## (100)-oriented VZnGa$_{2}$ surface [I$\bar{4}$m2], slab thickness = 7.3 Å
DFT-LDA results
remark: doubtful: the cells may be in different spin or electronic states, so their differences needn't come from the stated change
near-Fermi-level density of states (DOS, window half-width ≈ 0.2 eV): 0.805 states/eV per atom

## (010)-oriented La$_{2}$RuFeSi$_{4}$ surface [Amm2], slab thickness = 4.2 Å
PBEsol+DMFT results
largest screened d-shell local moment in the paramagnetic phase: 0.663 Bohr magnetons
max. d-shell μ$_{inst}$: 1.829 Bohr magnetons
m*/m$_{band}$: 1.325

## BaMn$_{2}$PAs [I4mm]
HSEsol results
largest local magnetic moment (spin contribution): 3.817 Bohr magnetons

## W$_{2}$MoAl$_{3}$N$_{6}$ [P3m1], neutral W-on-Mo antisite, 48 atoms per supercell
r2SCAN meta-GGA results
remark: doubtful: the cells may differ in a second way, such as a distortion that only some of them made, so their differences needn't come from the stated change
maximum host-atom displacement Δr$_{max}$: 0.209 angstrom

## Hf$_{3}$ZrS$_{6}$Se$_{2}$ [P3m1], neutral Zr-on-Hf antisite (site 3 of 3), 36 atoms per supercell, pure elements as reference
r2SCAN+D3(BJ) results
defect formation energy: 0.02 eV

## Fe2Si [P-62m], (10-10) surface, 5.6 Å film
r2SCAN meta-GGA results
vacuum work function: 4.69 eV

## TiNbMoAl [P4mm]
DFT (PBEsol) results
lowest zone-center optical phonon frequency (negative if imaginary): 156.8 1/cm

## TaNb$_{3}$W$_{3}$ [Cmcm]
PET-MAD-S 1.6 (machine-learned potential) results
volume: 17.1 Å³/atom

## LiSn$_{3}$BiTe$_{5}$ [R3m]
LAK results
hole conductivity effective mass (directional harmonic mean): 0.284 m₀

## Ag$_{3}$InP$_{2}$O$_{8}$ [C2/m]
MACE-MPA-0 (machine-learned potential) results
E$_{f}$: -1.62 eV/atom

## LaZn5Ga2 [Immm], (100) surface, 10.1 Å film
HSE12s results
vacuum work function: 4.14 eV

## SrCu$_{2}$O$_{4}$ [I4$_{1}$/a], substitutional S on the O site, 1 in every 16 substituted
DD-RSH-CAM results
calculated largest spacing between adjacent energy levels near the Fermi level: 2.278 eV
calculated energy gap between occupied and unoccupied states: 2.278 eV

## Cs3AgAuI [C2/c]
HSE06 hybrid DFT results
ρ: 4.005 g cm⁻³
average distance from each atom to its closest neighbor: 3.813 angstrom
unit-cell parameter a: 9.435 angstrom
unit cell dimension b: 16.42 angstrom
unit cell dimension c: 9.426 angstrom
β (conventional cell): 109.4 deg

## (100)-oriented RaPo$_{3}$ surface [P4/mbm], slab thickness = 16.5 Å
r2SCAN meta-GGA results
electron affinity: 4.01 eV

## NiPt$_{7}$Al$_{4}$ [Pm]
DFT (PBEsol) results
K$_{0}$: 224 GPa

## indium monotelluride, two-dimensional crystal
HSE06 hybrid DFT results
electron affinity: 3.72 eV

## Sr$_{2}$CrNbO$_{6}$ [C2/m], neutral vacancy on the O sublattice (5-fold site), 30 atoms per supercell
PBEsol+DMFT results
remark: not the ground state
largest screened d-shell local moment in the paramagnetic phase: 3.357 Bohr magnetons
max. d-shell μ$_{inst}$: 3.510 Bohr magnetons

## ε-iron, Ti on a lattice site, 1 in every 36 substituted
r2SCAN meta-GGA results
remark: doubtful: the cells may be in different spin or electronic states, so their differences needn't come from the stated change
total spin moment m$_{s}$ of the cell: 87.77 Bohr magnetons

## Ca$_{4}$MgS$_{5}$ [Immm]
DFT (PBEsol) results
K$_{0}$: 64 GPa

## Na2LiCoH6 [P-3m1], (11-20) surface, 10.0 Å film
r2SCAN+rVV10 results
E$_{vac}$ − E$_{VBM}$: 4.51 eV

## SnSb2Te4 [R-3m], Y substituting for Sb, 12.5% Y
rVV10 results
calculated largest spacing between adjacent energy levels near the Fermi level: 0.466 eV
calculated energy gap between occupied and unoccupied states: 0.466 eV

## (001)-oriented silver antimony sulfide surface [P2/c], slab thickness = 5.4 Å
HSEsol results
calculated direct band gap: 1.638 eV
observed: bulk AgSbS2 (miargyrite, monoclinic, Cc): band gap 1.72 eV (powder, diffuse reflectance spectroscopy)

## Y$_{2}$Pd$_{3}$Pt$_{3}$Si [P1]
PET-MAD-S 1.6 (machine-learned potential) results
Debye temperature Θ$_{D}$ from the average sound velocity: 252.8 K

## Ga$_{3}$Al$_{3}$NAs$_{5}$ [Pm], neutral vacancy on the Ga sublattice (site 3 of 3), 24 atoms per supercell
DFT (PBEsol) results
near-Fermi-level density of states (DOS, window half-width ≈ 0.4 eV): 0.329 states/eV per atom